Calculations on Ca2FeMoO6 double perovskite with PET-MAD-S 1.6 (machine-learned potential) yield a volume of 10.8 Å^3/atom. Experiment gives it a volume of 11.52 Å³/atom (diffraction).
With PET-OMat-S (machine-learned potential), we obtain for Fe3CoPt3Ni5 (space group #25) (+1% biaxial strain in the (001) plane) a volume of 12.5 Å^3/atom.
With PBE, we obtain for WMoN2 (space group P-3m1) (-1.5% uniaxial strain along [0001]) a volume of 10.0 Å^3/atom.
Calculations on InSeBr (space group Pnma) with PBE+D3 yield a volume of 31.5 Å^3/atom.
Calculations on CsRb2FeO3 (space group #12) with PBE+U yield a volume of 22.4 Å^3/atom.
With r2SCAN+rVV10, we obtain for AlB2N3 (space group #42) (at 1 GPa) a volume of 9.8 Å^3/atom.
With GFN1-xTB (tight binding), we obtain for Pt3S2Se4 (space group #8) (+2% uniaxial strain along [001]) (remark: doubtful: it relaxed to a cell whose proportions differ from the given one's by over 8%) a volume of 19.1 Å^3/atom.
With PBEsol, we obtain for silver indium ditelluride (space group #166) a volume of 26.0 Å^3/atom. When AgInTe2 (I-42d) is measured, the volume is 33.02 Å³/atom (diffraction).
With PBE, we obtain for FeCoPd4 (space group #62) a volume of 14.2 Å^3/atom.
Calculations on Mg3SeTe2 (space group #164) with MACE-MPA-0 (machine-learned potential) yield a volume of 24.6 Å^3/atom.
Calculations on Ga3NPAs (space group #8) (-1% biaxial strain in the (001) plane) with PET-MAD-S 1.6 (machine-learned potential) yield a volume of 17.4 Å^3/atom.
With LAK, we obtain for FeNiSi4 (space group #123) a volume of 13.0 Å^3/atom.